Computed values

Calculations on Fe3Co2NiSn6 (Cmmm) with GGA-PBE yield a calculated energy band gap of 0.00 eV. With GGA-PBEsol, we obtain for neutral Sc on the Ta site (Sc_Ta) in ScTaB4 (Pmmm) (24 atoms/cell) a mean radial displacement of the defect's first coordination shell (positive outward) of 0.004 Å and a max. displacement of host atoms of 0.009 Å. With HSE06@PBE, we obtain for the hexagonal La2O3 (0001) surface (P-3m1) (thickness t = 6.0 Å) a CBM depth below vacuum of 1.26 eV. As measured, La2O3 (P-3m1) has an electron affinity of 1.9 eV. With GGA-PBEsol, we obtain for the MnP (100) surface (Pnma) (thickness t = 5.1 Å) a calculated energy band gap of 0.00 eV. Experimentally, bulk MnP (Pnma) has a band gap of 0 eV (a metal, no gap). With r2SCAN+D3(BJ)-ATM, we obtain for the (110) surface of K2NaAlF6 (Fm-3m) (5.7 Å film) a calculated minimum vertical band gap of 6.335 eV. Calculations on Co3Au (Pm-3m) with DFT-LDA yield a total magnetic moment per atom of 1.21 Bohr magnetons per atom. With SevenNet-l3i5 (machine-learned potential), we obtain for the Fe2CoNi (100) surface (I4/mmm) (thickness t = 7.3 Å) a surface energy σ of 2.73 J/m². Calculations on the Cd2MgSe3 (100) surface (I-4m2) (thickness t = 4.3 Å) with GGA-PBEsol yield a mean nearest-neighbour distance of 2.538 Å, a vertical distance between the film's topmost and bottommost nuclei of 2.630 Å and a minimum nearest-neighbour distance of 2.505 Å. With GGA-PBEsol, we obtain for the Nb4C3 (11-20) surface (R3m) (thickness t = 4.7 Å) a vacuum work function of 3.81 eV. With r²SCAN, we obtain for a neutral vacancy on the Al sublattice (V_Al) in AlBN2 (R3m) (28-atom cell, μ_i = μ_i(pure element)) an E_f of 7.61 eV. With HSE, we obtain for neutral Al on the P site (Al_P) (next to 2 Al and 2 Ga) in GaAl5AsP5 (Pmm2) (24 atoms/cell) (remark: doubtful: the moment doesn't fit the electron count, so bands are partly filled on this k-mesh) a calculated maximum gap around the Fermi energy of 0.311 eV, a calculated energy gap between occupied and unoccupied states of 0.000 eV, a total magnetic moment per cell of 1.5 Bohr magnetons and a maximum local spin moment of 0.138 Bohr magnetons. With GGA-PBEsol, we obtain for a (10-10)-cut slab of GaSb (around 8 Å in thickness) a CBM depth below vacuum of 4.09 eV.